At the PBEsol level, Sc5GaN6 (Pmmm) shows a calculated maximum gap around the Fermi energy of 0.212 eV and a calculated energy gap between occupied and unoccupied states of 0.212 eV.
In experiments on GaAlO3 (alloy, R-3c), the band gap is 6.45 eV (film, XPS energy-loss onset). At the HSE06 level, the neutral O vacancy (site 1 of 9) in GaAlO₃ (Cm) (supercell size: 30 atoms) shows a calculated maximum gap around the Fermi energy of 4.022 eV and a calculated energy gap between occupied and unoccupied states of 4.022 eV.